Computed values

PBEsol predicts that InAlGa3Sb5 in Cm has a volume of 29.9 Å³ per atom. PET-OMat-S (machine-learned potential) gives Ni2HfMg in P4/mmm, no. 123 a volume of 15.0 Å³ per atom. SevenNet-l3i5+D3(BJ) (machine-learned potential) gives orthorhombic ZnGeN2 a volume of 11.5 Å³ per atom. Measurements on it find a volume of 11.40 Å³/atom (diffraction). HSE06 gives Ni4Co4Si3Ge in Pm a volume of 10.6 Å³ per atom.